Computed values

Crystal & Space group & Case & Functional & Remark & Result & lab value \\
\hline
orthorhombic Ca3GaAs3 (calcium gallium arsenide) & #62 & - & HSE06 & - & calculated min. direct gap 1.01 eV; calculated energy gap including spin-orbit interaction 0.93 eV & - \\
orthorhombic ordered MgSe0.75S0.25 & #25 & - & HSE06 & - & calculated min. direct gap 3.72 eV; calculated energy gap including spin-orbit interaction 3.62 eV & - \\
CuAu-ordered CuGaS2 & - & - & HSE06 & - & calculated min. direct gap 1.74 eV; calculated energy gap including spin-orbit interaction 1.73 eV & CuGaS2 (phase not stated): band gap = 2.4 eV (direct); CuGaS2 (I-42d): band gap = 2.5 eV (10 K, free-exciton photoluminescence) \\
IrPS & P213 & - & HSE06 & - & calculated min. direct gap 3.18 eV; calculated energy gap including spin-orbit interaction 2.65 eV & - \\
orthorhombic ZnAlON & #26 & - & HSE06 & - & calculated min. direct gap 3.86 eV; theoretical density 4.59 g/cc; energy relative to the most stable decomposition products 9 meV atom⁻¹ & - \\
monoclinic InRuO4 (indium ruthenium oxide) & #14 & - & HSE06 & - & calculated min. direct gap 1.90 eV; calculated energy gap including spin-orbit interaction 1.76 eV & - \\
rhombohedral MgPtO3 (magnesium platinum oxide) & #161 & - & r2SCAN & - & calculated min. direct gap 1.62 eV & - \\
La3In5O12 & Ia-3d & no spin & HSE06 & - & calculated min. direct gap 3.71 eV; theoretical density 6.61 g/cc & - \\
monoclinic LaGeS3 & #14 & - & HSE06 & - & calculated min. direct gap 3.12 eV; calculated energy gap including spin-orbit interaction 2.86 eV & - \\
PdV2O6 & C2/c & - & r²SCANh & - & calculated min. direct gap 1.68 eV; calculated energy gap including spin-orbit interaction 1.66 eV; theoretical density 4.05 g/cc; energy relative to the most stable decomposition products 19 meV atom⁻¹ & - \\
Mg2CdZnS4 & I-42m & - & HSE06 & - & calculated min. direct gap 3.44 eV; calculated energy gap including spin-orbit interaction 3.41 eV; theoretical density 3.25 g/cc; energy relative to the most stable decomposition products 16 meV atom⁻¹ & - \\
rock-salt ScN & #225 & - & r²SCAN+rVV10 & - & calculated min. direct gap 1.27 eV & smallest direct gap = 2.1 eV (rock-salt) \\
orthorhombic CsSmSiS4 & #19 & - & HSE06 & 4f levels left out & calculated min. direct gap 3.84 eV & - \\
Ba4Ge2Te5Se3 & P1 & - & HSE06 & - & calculated min. direct gap 1.46 eV & - \\
monoclinic Gd2MgPtO6 (gadolinium magnesium platinum oxide) & #14 & - & HSE06 & - & calculated min. direct gap 3.91 eV; calculated energy gap including spin-orbit interaction 3.83 eV & - \\
La2Zr2O7 & Fd-3m & - & HSE06 & - & calculated min. direct gap 5.60 eV; calculated energy gap including spin-orbit interaction 5.58 eV & - \\
tetragonal ordered MgTe0.5Se0.5 & #122 & - & HSE06+D3 & - & calculated min. direct gap 3.46 eV; calculated energy gap including spin-orbit interaction 3.27 eV; theoretical density 3.73 g/cc; energy relative to the most stable decomposition products 87 meV atom⁻¹ & - \\
orthorhombic HgCdAsCl & #51 & - & HSE06 & - & calculated min. direct gap 2.05 eV; calculated energy gap including spin-orbit interaction 2.01 eV & - \\
columbite MgNb2O6 & - & - & HSE06 & - & calculated min. direct gap 5.30 eV; theoretical density 5.00 g/cc; energy relative to the most stable decomposition products -43 meV atom⁻¹ & optical gap = 4.2 eV (single crystal, 15 K, optical absorption edge), density = 5.04 g/cm³ (columbite) \\
Ag4SnSe4 & Cmcm & - & HSE06 & - & calculated min. direct gap 0.10 eV & - \\
rhombohedral CaMgS2 (calcium magnesium sulfide) & #166 & - & HSE06 & - & calculated min. direct gap 4.75 eV & - \\
monoclinic Li2ZnGeO4 & #7 & - & HSE06 & - & calculated min. direct gap 5.08 eV; calculated energy gap including spin-orbit interaction 5.08 eV & - \\
monoclinic Li3In(PO4)2 & #12 & - & HSE06 & - & calculated min. direct gap 5.78 eV; calculated energy gap including spin-orbit interaction 5.59 eV & - \\
orthorhombic CsErZnTe3 (cesium erbium zinc telluride) & #63 & - & HSE06 & 4f levels left out & calculated min. direct gap 2.14 eV; calculated energy gap including spin-orbit interaction 1.91 eV & band gap = 2.12 eV (approximate value), band gap = 2.12 eV (orthorhombic, approximate) \\